B3LYP predicts that Pb$_2$VO$_2$(SeO$_3$)$_2$Cl in P2$_1$ has a cell length a of 8.687 Å, a length of lattice vector b of 5.378 Å, a length of lattice vector c of 11.223 Å and a lattice parameter β of 113.30 °. Experimentally, it has a = 8.333, b = 5.317, c = 10.71 Å (single crystal, 293 K, single-crystal X-ray diffraction, on the paper's own axes).
vdW-DF3-opt2 predicts that Ni2Si in Pnma has an isotropic shear modulus of 61.7 GPa, an effective isotropic Young modulus Y of 168 GPa, a Poisson's ratio of a randomly oriented polycrystal of 0.360, a second-order elastic constant C$_{11}$ of 222 GPa, a second-order elastic constant C$_{12}$ of 156 GPa and a second-order elastic constant C$_{13}$ of 150 GPa. In the lab, it shows a Young's modulus of 160.88 GPa.
PBEsol with ACBN0's U's gives wurtz-kesterite Li$_2$ZnSnSe$_4$ (r2SCAN-optimized structure) a calculated band gap of 2.5 eV. As measured, it has a band gap of 2.0 eV (powder, diffuse reflectance).
vdW-DF-cx gives EuGa$_2$Se$_4$ in Fddd a cell length a of 12.765 Å, a length of lattice vector b of 21.033 Å and a length of lattice vector c of 21.218 Å. In experiments on it, a = 12.736, b = 21.336, c = 21.579 Å (diffraction, on the paper's own axes).
B3LYP gives kotoite-type Ni$_3$(BO$_3$)$_2$ a static k value of 8.
PET-MAD (a learned potential that was trained on r²SCAN), at its own relaxed structure and not DFT's predicts that orthorhombic KCN in Pmmn has a volume of 23 Å3/atom.
SCAN predicts that hexagonal Pd2Ge in P-62m has a net magnetic moment μ of 0.0 μB/atom.
PBE+D3 gives VCl3 in R-3 a spin magnetic moment of V of 1.68 μB.
B3LYP gives Ta4AlC3 in P63/mmc a second-order elastic constant C$_{33}$ of 434 GPa, a second-order elastic constant C$_{44}$ of 125 GPa and a second-order elastic constant C$_{66}$ of 162 GPa.
r²SCAN0 gives NbSbO$_4$ in Pna2$_1$ a volume of 13 Å3/atom. Experiment gives NbSbO4 (Pna21) a volume of 13.47 Å³/atom (diffraction).
PBE predicts that chalcopyrite MnGeAs$_2$ has a spin magnetic moment of Mn of 3.72 μB.
optB86b-vdW gives tetragonal Mn$_2$B a spin magnetic moment of Mn of 0.95 μB and a spin magnetic moment of B of 0.00 μB.
PBE gives Heusler Cu$_2$NiSn a formation energy per atom of 0.0 eV/atom. In the lab, Cu2NiSn (alloy, Fm-3m) shows a formation enthalpy of -0.1461 eV/atom (298 K, tin solution drop calorimetry).
BEEF-vdW gives ErAu in Pm$\bar{3}$m a volume of 23 Å3/atom. In experiments on it, the volume is 21.94 Å³/atom (diffraction).
r²SCAN+rVV10 gives Si2ON2 in Cmc21 a second-order elastic constant C$_{33}$ of 335 GPa, a second-order elastic constant C$_{44}$ of 144 GPa and a second-order elastic constant C$_{66}$ of 78.3 GPa.
PBE0 predicts that lithium nitrate in R-3c has a formation energy per atom of -1.0 eV/atom. Experiment gives it a formation enthalpy of -115.47 kcal/mol (298 K).